DFT results

| Formula | Symmetry | System | Theory | Theoretical band gap [eV] | experiment |
|---|---|---|---|---|---|
| LaCS | C2/m | - | HSE | 2.59 | - |
| Cd2HgZnSe4 | Cm | (001) biaxial strain, ε = +0.8% | B3PW91 | 1.34 | - |
| ScAg4Al | F-43m | using the ScCu4Al cell parameters | OFR2 | 0.00 | - |
| orthorhombic lanthanum scandate | - | +1.2% [010] uniaxial strain | GW (G0W0 from r²SCAN) | 6.59 | unstrained LaScO3 (Pnma): band gap = 6.0 eV (onset of optical conductivity) |
| NbRuO4 | Cmmm | - | GGA-PBEsol | 0.00 | - |
| CaMnC2O6 | R-3 | - | DD-RSH-CAM | 8.55 | - |
| Zr2NbAu | P4/mmm | - | HSE | 0.00 | - |
| Li4SrP2 | R-3m | - | HSE | 1.64 | - |
| ReIr5 | Cmmm | +3% biaxial strain in the (001) plane, other dimensions held | HSEsol | 0.00 | - |
| InAl3SbAs3 | Pm | on the lattice of InGa3SbAs3 | TASK | 1.74 | - |
| Sr2PbSnO6 | P21/c | under an applied pressure of 12 GPa | HSE | 2.95 | - |
| TaRhFe | P63/mmc | - | HSE | 0.00 | - |